crystal; symmetry; system; functional; remark; calculated direct band gap [eV]; measured
Sc₂InAlO₆; #146; fixed Sc₂GaAlO₆ cell; DFT (PBEsol); -; 4.113; -
HfSn3S8; R-3m; +1.5% biaxial strain in the (0001) plane; PBE0@PBE; -; 2.261; -
MoSeTe; -; nanosheet; DFT (PBEsol); -; 0.332; -
Mo₂SSe₂Te; #6; under uniaxial strain of -1% in the [010] direction; GW (G0W0 from PBE); -; 1.397; -
K₄AgAuBi₂; #12; biaxially strained by +0.5% in the (100) plane; LAK; -; 1.282; -
zinc-blende GaP; F-43m; -; GW (G0W0 from PBE); -; 2.732; smallest direct gap = 2.78 eV (298 K, at zone centre)
CsTlAs2F12; P-1; -1.2% biaxial strain in the (001) plane; DFT (PBE); -; 4.958; -
Sc₃In₂N₅; #139; biaxially strained by +0.5% in the (001) plane; DFT-LDA; -; 0.304; -
rock-salt ZnO; Fm-3m; +2% biaxial strain in the (111) plane, other dimensions held; PW91; -; 1.555; unstrained ZnO (P63mc): band gap = 3.37 eV (powder, 10 K, photoluminescence)
SrCaCd₄Sb₄; #164; biaxially strained by -0.5% in the (0001) plane; DFT (PBEsol); doubtful: the gap is so narrow that the bands may be crossed or inverted; 0.155; -
CuAu-ordered Ga₂PAs; #115; ε_biax = +1% in the (001) plane, all other strains zero; RPBE; -; 0.788; GaP0.5As0.5 (alloy, F-43m): smallest direct gap = 2.04 eV (polycrystal, 1e+17 carriers per cm³, 300 K, electroreflectance)
SrCaGaNbO6; I-4; -; mBJ; -; 4.379; -
CsRbPdIBr₅; #44; -; GLLB-SC; -; 0.906; -
Ge₂As₂Te₅; #164; biaxially strained by -1.2% in the (0001) plane; HSEsol; -; 0.654; -
PbCdS₂; #166; -; DFT (PBEsol); -; 1.047; -
zinc-blende AlAs; -; ε_biax = +2.25% in the (001) plane, all other strains zero; HSE06@PBE; -; 2.310; unstrained AlAs (F-43m): smallest direct gap = 3.1 eV (0 K, at zone centre)
PbGeSi2O8; C2; -; r²SCAN+D3(BJ); -; 2.538; -
Al4P2BiSb; Pmm2; -; MS2; -; 0.611; -
rutile-type ZnF₂; -; -; LDA+U; -; 3.901; band gap = 7.0 eV
chalcopyrite CuGaSe₂; -; -; PBE0; -; 2.031; band gap = 1.7 eV (experimental value quoted from Samanta)
HgZn₃Se₂Te₂; #25; biaxially strained by -1% in the (001) plane; HSE06@PBE; -; 1.076; -
GeTiO4; Cmmm; -; DFT-LDA; -; 1.162; -
hexagonal BN; -; biaxially strained by -3% in the (0001) plane; DFT-LDA; -; 3.628; BN (hexagonal (layered), P63/mmc): smallest direct gap = 6.42 eV (film, 300 K, photocurrent excitation spectroscopy)
SnBiSbTe₄; #160; -; rVV10; -; 0.242; -